- (100)-oriented laurionite-type HPbOBr surface, d_slab = 3.6 Å: HSE06 calculated direct gap Eg,dir 3.841 eV
- ordered Zr0.5Ti0.5O2, (100) thin film, around 8 Å in thickness: HSE06 calculated direct gap Eg,dir 4.811 eV
- CdZnSe2 in Cm: PBE calculated direct gap Eg,dir 0.905 eV [lab value: CdZnSe2 (alloy, F-43m): band gap 2.1 eV (experimental value quoted from Adachi's 2009 compilation)]
- ZnCd2S2Se in Imm2, #44: HSE06@PBE calculated direct gap Eg,dir 1.753 eV
- (10-10)-oriented wurtzite AlN surface in P6_3mc, #186, d_slab = 16.1 Å: HSE06@PBE calculated direct gap Eg,dir 4.181 eV [lab value: bulk AlN (2H, P63mc): band gap 6.2 eV (direct)]
- AsI3 in P-31m, #162, freestanding sheet, 3 monolayers: HSE06+D3(BJ) calculated direct gap Eg,dir 2.719 eV
- ordered In0.5Ga0.5Se in P-3m1, #164, freestanding sheet, 1 ML: PBE+D3(BJ) calculated direct gap Eg,dir 1.639 eV
- (010)-oriented BaSeS surface in Cc, #9, d_slab = 7.2 Å: HSE06@PBE calculated direct gap Eg,dir 2.076 eV
- chalcopyrite CuInSe2 in I-42d, (110) surface, 4.1 Å film: HSEsol calculated direct gap Eg,dir 2.007 eV [lab value: bulk CuInSe2 (chalcopyrite, I-42d): band gap 1.02 eV (300 K)]
- (010)-oriented ZnPbS2 surface in Cm, #8, d_slab = 7.6 Å: PBE0@PBE (remark: doubtful: the cells may differ in a second way, such as a distortion that only some of them made, so their differences needn't come from the stated change) calculated direct gap Eg,dir 3.640 eV
- H4CdZnO4 in P2/m, #10: HSE06@PBE calculated direct gap Eg,dir 3.877 eV
- In4Te2SeS in Cm, #8, freestanding sheet, 1 ML: HSE06@PBE calculated direct gap Eg,dir 1.622 eV
- rutile GeO2 in P42/mnm, (100) surface, 8.8 Å film: HSE06@PBE calculated direct gap Eg,dir 3.873 eV [lab value: bulk GeO2 (rutile, P42/mnm): band gap 4.6 eV (single crystal, spectroscopic ellipsometry)]
- alpha-Ga2O3: PBE calculated direct gap Eg,dir 2.575 eV [lab value: smallest direct gap 5.3 eV (α (corundum))]
- (100)-oriented Al2GaSb3 surface in Imm2, #44, d_slab = 8.7 Å: HSE06@PBE calculated direct gap Eg,dir 1.353 eV
- lonsdaleite (C) in P6_3/mmc, #194, (10-10)-oriented surface, H-terminated 13.1 Å slab: PBE0@PBE calculated direct gap Eg,dir 3.326 eV [lab value: bulk C (Fd-3m): smallest direct gap 7.3 eV (ultraviolet reflectance with Kramers-Kronig analysis)]